First-principles data

## La₂SbTe (R3̄m)
SevenNet-l3i5 (machine-learned potential) results
lowest optical phonon at the zone centre (negative if imaginary): 79.11 cm⁻¹

## AgHgPTe₄ (Pc)
HSE06 results
calculated smallest direct gap: 1.141 eV

## BeSiSb₂ (I4̄2d)
HISS+SOC results
hole mass (harmonic mean over directions): 0.174 m_e

## Mo₂AuC (P6₃/mmc), lattice parameters set to Nb₂AuC values
r²SCAN results
mean distance to the nearest neighbour: 2.343 Å
mean distance from the Mo site to its 3 nearest neighbours: 2.127 Å

## GeSiO4 (Cmmm), +2% biaxial strain in the (001) plane
r²SCAN results
remark: without LO-TO splitting
top optical phonon: 868 cm⁻¹

## LuMoO₄Br (P1̄)
HSE06 results
calculated band gap: 3.14 eV

## CoPt₃Al₄ (R3)
HSE06 results
volume: 13.9 Å³ per atom

## ScZrAl (P4/nmm)
HSE06 results
bulk modulus: 85 GPa

## Nb₄Ta₄SiGe₃ (Amm2)
PBEsol results
density: 11.04 g/cm³
mean distance to the nearest neighbour: 2.637 Å
lattice constant a: 5.328 Å
lattice constant b: 5.329 Å
lattice constant c: 14.21 Å
mean distance from the Nb site to its 5 nearest neighbours: 2.695 Å

## AlB₂N₃ (I4̄m2), under biaxial strain of -0.5% in the (001) plane
HSE06 results
calculated band gap: 4.53 eV

## AgCu₂SbTe₄ (I4̄2m), at 6 GPa
HSE06 results
remark: doubtful
calculated smallest direct gap: 0.506 eV

## RbBe₂F₅ (C2)
r²SCAN+D4 results
calculated band gap: 8.30 eV

## NaBiF₄ (I4₁/amd), lattice parameters set to AgBiF₄ values
r²SCAN results
remark: without LO-TO splitting
top optical phonon: 418 cm⁻¹

## Hf₂WAl₃ (R3̄m)
AM05 results
energy of formation: -0.34 eV per atom

## Hg₃Se₂Te (P3m1)
r²SCAN results
volume: 31.5 Å³ per atom

## AgHg₂GaSe₃S (Cm)
r²SCAN+rVV10 results
energy of formation: -0.39 eV per atom

## Hf3TiC2Ge2 (P3m1)
HSE03 results
volume: 15.2 Å³ per atom

## Sc₂WC₂ (C2/c)
optB88-vdW results
remark: doubtful: it includes the strain energy of another functional's geometry
energy of formation: -0.63 eV per atom

## TiRhAs (F-43m)
PBEsol+DMFT results
largest lasting moment of a d shell in the paramagnet: 0.000 μB
largest instantaneous moment of a d shell: 1.555 μB

## ZnSnN₂ (I4̄2d), lattice parameters set to ZnTiN₂ values
PBE0 results
calculated band gap: 2.20 eV

## Sr₂CdO₃ (Imm2), under biaxial strain of +1.6% in the (001) plane
WC results
calculated smallest direct gap: 1.583 eV

## MnGaGe (P4/nmm), -2.4% biaxial strain in the (100) plane
HISS results
net moment: 1.28 μB per atom
lab value: unstrained MnGaGe (P4/nmm): net moment = 0.553 μB/atom (at 4.2 K, from the saturation magnetisation)

## Al₃SbS₄Se₂ (Cm)
vdW-DF3-opt1 results
energy of formation: -0.83 eV per atom

## ZrS₂ (P6₃mc)
PET-OMat-S+D3(BJ) (machine-learned potential) results
remark: without LO-TO splitting
top optical phonon: 346 cm⁻¹
lab value: ZrS2 (P-3m1): highest zone-centre phonon = 335 cm⁻¹ (Raman at room temperature)

## LaAgZnGa2 (I-4m2)
MACE-MPA-0 (machine-learned potential) results
remark: without LO-TO splitting
top optical phonon: 204 cm⁻¹

## YGaAl₂ (P4/mmm)
MS-B86bl results
remark: doubtful
mean Fermi velocity: 6.783 10⁵ m/s

## InGaS3 (Cmc21)
HSE06+D3 results
lowest optical phonon at the zone centre (negative if imaginary): 40.37 cm⁻¹

## Nb₂Ru (P3̄m1)
r²SCAN results
remark: without LO-TO splitting
top optical phonon: 246 cm⁻¹

## SnPt₂Se₆ (P3̄m1), under biaxial strain of +1.5% in the (0001) plane
r²SCAN+D3(BJ) results
density of states within about 0.2 eV of the Fermi level: 0.106 states/eV per atom
energy relative to the unstrained cell: 5.089 meV/atom
mean in-plane stress, positive in tension: 2.345 GPa

## PtGaAgZn (P4mm)
HSE06 results
volume: 16.3 Å³ per atom

## Ca₃SiO (Imma), uniaxially strained by -1.2% along [010]
r²SCAN results
lowest optical phonon at the zone centre (negative if imaginary): 14.86 cm⁻¹

## TaNb2W3C3 (P3m1)
r²SCAN results
resistivity from phonons at 300 K (in the basal plane): 17.06 μΩ cm
resistivity from phonons at 300 K (along c): 24.70 μΩ cm
electron-phonon coupling constant λ: 0.423
electrons' mean free path at 300 K: 6.880 nm